Calculated properties

Calculations on La2PbTiO6 (R3, no. 146) with RPA@r2SCAN yield an E_f of -2.96 eV/atom. With r²SCAN, we obtain for Co2PdFe4 (I4mm) an atomic volume of 12.1 Å3/atom. Calculations on VCo3 (I4/mmm, no. 139) with DFT-LDA (remark: doubtful: it includes the strain energy of another functional's geometry) yield an E_f of -0.14 eV/atom. Calculations on Zr4As3O (Cmmm, no. 65) with SevenNet-l3i5 (machine-learned potential) yield an E_f of -1.32 eV/atom. Calculations on MoSeTe (P-3m1, no. 164) with rev-vdW-DF2 yield an E_f of -0.42 eV/atom. Calculations on Ga2Al5P7 (R3m, no. 160) with HSE yield a calculated energy band gap of 2.23 eV. With r2SCAN+D3(BJ), we obtain for ZrTaSn2S8 (P2/m, no. 10) a shortest Ta nearest-neighbour distance of 2.449 Å and a maximum distance from Ta to its first-shell neighbors of 2.488 Å. Experiment gives unstrained MnCoSi (Pnma) a volume of 12.34 Å³/atom (diffraction). With GGA-PBEsol, we obtain for orthorhombic MnCoSi (Pnma) (+1% uniaxial strain along [010]) an atomic volume of 11.5 Å3/atom. Experiment gives C4H4N6S2 (C2/c) a volume of 11.82 Å³/atom (293 K, diffraction). Calculations on C4H4N6S2 (C2/c, no. 15) with vdW-DF2 yield an atomic volume of 12.2 Å3/atom. With OFR2, we obtain for IrAl5 (P4/mmm, no. 123) a D(E) averaged from about 0.2 eV below to about 0.2 eV above E_F of 0.317 states/eV per atom. Calculations on SrMgS2 (Pmmn, no. 59) with MACE-MPA-0 (machine-learned potential) yield an atomic volume of 23.6 Å3/atom. Calculations on Mn3P (I-4, no. 82) (under uniaxial strain of -0.8% in the [001] direction) with PBEsol+DMFT yield a largest persistent d-electron local moment in the paramagnet of 0.780 Bohr magnetons, a largest instantaneous d-shell magnetic moment of 2.154 Bohr magnetons and a mass enhancement factor of 1.818.